Computed values

AgAl2CuSe2Te2 (C2) | HSE06 | theoretical minimum vertical gap between the valence and conduction bands 1.90 eV
Cu2ZnSiTe2S2 (P1) | HSE06 | theoretical minimum vertical gap between the valence and conduction bands 2.05 eV | theoretical E_g (with SOC) 1.99 eV
Ba3CaNb2O9 (P-3m1) | r2SCANh | theoretical minimum vertical gap between the valence and conduction bands 4.30 eV | theoretical E_g (with SOC) 4.16 eV | crystal density 5.91 g/cm3 | energy above the convex hull of competing phases -59 meV per atom
rocksalt strontium polonide | HSE06 | theoretical minimum vertical gap between the valence and conduction bands 2.34 eV | crystal density 6.13 g/cm3 | energy above the convex hull of competing phases -354 meV per atom [measured: density = 6.3 g/cm³ (halite type)]
B2GeO6Pb (R-3) | HSE06 | theoretical minimum vertical gap between the valence and conduction bands 6.03 eV | theoretical E_g (with SOC) 5.18 eV
N2TeTh2 (I4/mmm) | HSE06 | theoretical minimum vertical gap between the valence and conduction bands 2.38 eV | theoretical E_g (with SOC) 1.95 eV
Ca2CdSb2 (Pnma) | HSE06+D3 | theoretical minimum vertical gap between the valence and conduction bands 0.57 eV | crystal density 5.25 g/cm3 | energy above the convex hull of competing phases -27 meV per atom
pyrite-type MgSe2 (Pa-3) | HSE06 | theoretical minimum vertical gap between the valence and conduction bands 2.92 eV | crystal density 4.49 g/cm3 | energy above the convex hull of competing phases -15 meV per atom
Ca2FeO3Br (P4/nmm) | HSE06 | theoretical minimum vertical gap between the valence and conduction bands 3.91 eV | theoretical E_g (with SOC) 3.87 eV
MgCd3S4 (P-43m) | HSEsol | theoretical minimum vertical gap between the valence and conduction bands 2.59 eV | theoretical E_g (with SOC) 2.56 eV | crystal density 4.23 g/cm3 | energy above the convex hull of competing phases 18 meV per atom
K4O12W3Zn (P-1) | HSE06 | theoretical minimum vertical gap between the valence and conduction bands 6.09 eV | theoretical E_g (with SOC) 6.08 eV | crystal density 4.36 g/cm3 | energy above the convex hull of competing phases -14 meV per atom
Ag2BGaO4 (I-4) | HSE06 | theoretical minimum vertical gap between the valence and conduction bands 2.45 eV
Mg4ZnSe5 (Cmc21) | HSE06 | theoretical minimum vertical gap between the valence and conduction bands 3.40 eV
Cs6GaSb3 (P21/m) | HSE06 | theoretical minimum vertical gap between the valence and conduction bands 1.20 eV
CsN2P (C2/c) | HSE06 | theoretical minimum vertical gap between the valence and conduction bands 4.79 eV
CdCsLaTe3 (Cmcm) | HSE06 | theoretical minimum vertical gap between the valence and conduction bands 2.45 eV
AgCd2Se4Tl (Cm) | HSE06 | theoretical minimum vertical gap between the valence and conduction bands 0.09 eV
Be2GeP4Sn (I-4) | r2SCANh | theoretical minimum vertical gap between the valence and conduction bands 1.92 eV | theoretical E_g (with SOC) 1.63 eV | crystal density 3.72 g/cm3 | energy above the convex hull of competing phases 15 meV per atom
MnO5Sr2Ti (Ima2) | r2SCAN+U | theoretical minimum vertical gap between the valence and conduction bands 1.24 eV
rhombohedral bismuth(III) telluride (R-3m) | HSE06 | theoretical minimum vertical gap between the valence and conduction bands 0.91 eV [measured: smallest direct gap = 0.18 eV]
α-tin(II) sulfide | HSE06 | theoretical minimum vertical gap between the valence and conduction bands 1.48 eV [measured: smallest direct gap = 1.28 eV (orthorhombic puckered-layer (Pmcn), 300 K, polarized reflection/transmission)]
Br4ClTa (P-1) | HSE06 | theoretical minimum vertical gap between the valence and conduction bands 3.15 eV
Ag2HgSe4Si (I-42m) | r2SCANh | theoretical minimum vertical gap between the valence and conduction bands 0.96 eV | theoretical E_g (with SOC) 0.88 eV | crystal density 6.13 g/cm3 | energy above the convex hull of competing phases 12 meV per atom
lanthanum gallium garnet (Ia-3d) | HSE06 | theoretical minimum vertical gap between the valence and conduction bands 4.77 eV | crystal density 6.28 g/cm3 | energy above the convex hull of competing phases -10 meV per atom